First-principles data

Compound  Symmetry  System  Method  Remark  Result  experiment
Cl3F  Cmc21  -  SCAN+rVV10  -  theoretical smallest direct gap 2.811 eV  -
MgCdSi2As4  I-4  -  HSE06  -  theoretical smallest direct gap 1.929 eV  -
Ba3As2P4N8O6  P-1  uniaxial [001] strain of +2.4%, laterally clamped  HSE06  -  theoretical smallest direct gap 5.223 eV; strain-induced change in total energy 4.747 meV per atom; uniaxial stress (tension positive) 4.481 GPa  -
InAlPAs  P3m1  uniaxially strained by -4.5% along [1-100]  HSE06  -  theoretical smallest direct gap 1.893 eV  -
Al3InS6  Cm  +3% biaxial (001) strain at constant perpendicular cell length  CAM-B3LYP  -  theoretical smallest direct gap 6.309 eV  -
HfSn4S6Se4  P3m1  +0.75% (0001) biaxial strain  DSH  -  theoretical smallest direct gap 1.900 eV  -
CuAlSnS4  I-4  in the CuAlSnSe4 lattice  HSE06  -  theoretical smallest direct gap 2.273 eV  -
AgMg2AlTe4  I-42m  at 1.5 GPa  HSE06  -  theoretical smallest direct gap 2.786 eV  -
AlSiCN  P3m1  at a pressure of 4 GPa  HSE06  -  theoretical smallest direct gap 5.593 eV  -
Al3BP3Sb  Amm2  -  r²SCAN  -  theoretical smallest direct gap 1.201 eV  -
TiSi3C4  P-4m2  -  HSE06  -  theoretical smallest direct gap 2.246 eV  -
LiBO2  Cc  -  HSE06  -  theoretical smallest direct gap 7.061 eV  LiBO2 (P21/c): optical gap = 7.56 eV (vacuum-UV transmission cutoff)
Ba3In2O6  I4/mmm  shear strain of +4.5% between the [110] and [001] directions  r²SCAN  -  theoretical smallest direct gap 1.938 eV  -
BaMgC2O6  R-3  -  rMGGAC  -  theoretical smallest direct gap 5.346 eV  -
magnesium telluride  F-43m  shear strain of +6.75% between the [001] and [110] directions  LDA  -  theoretical smallest direct gap 1.936 eV  unstrained MgTe (F-43m): band gap = 3.6 eV
CdSn2Te2Se  C2  in the PbSn2Te2Se lattice  HSE06  doubtful  theoretical smallest direct gap 0.367 eV  -
Rb2PdO2  Cmc21  -  r2SCAN0  -  theoretical smallest direct gap 4.181 eV  -
Cd3ZnS3Te  Pm  -  LDA  -  theoretical smallest direct gap 0.534 eV  -
Cd3Zn3S2Se4  Cm  -  r²SCAN  -  theoretical smallest direct gap 1.510 eV  -
Rb2Ag2SeTe  P-6m2  -3% (10-10) biaxial strain  HSE06  -  theoretical smallest direct gap 0.624 eV; strain-induced change in total energy 9.186 meV per atom; average in-plane stress (σ_xx + σ_yy)/2 (tensile > 0) -1.567 GPa  -
ScGa2N3  Immm  in the ScIn2N3 lattice  HSE06  -  theoretical smallest direct gap 1.314 eV  -
Sc2CdO4  R3m  -  r²SCAN  -  theoretical smallest direct gap 2.716 eV  -
Cd2Zn2SeS3  C2  -  HSE06  -  theoretical smallest direct gap 2.336 eV  -
HgZnC4N4S4  I-4  -  vdW-DF3-opt1  doubtful: it relaxed to a cell whose proportions differ from the given one's by over 8%  theoretical smallest direct gap 2.483 eV  -